HSE06 predicts that Zn2SSe (P3m1, #156) (at 4 GPa) has a calculated bandgap energy of 2.89 eV.
HSEsol gives Sr6STeSe4 (C2/m) a calculated bandgap energy of 2.83 eV.
PBEsol gives AgCuIn2S4 (I-4, #82) a ΔE_f of -0.48 eV/atom.
PBEsol gives scandium polonide (P63/mmc, #194) (remark: doubtful: it relaxed to a cell whose proportions differ from the given one's by over 8%) a mean atomic volume of 26.9 Å^3/atom. As measured, it has a volume of 26.50 Å³/atom (diffraction).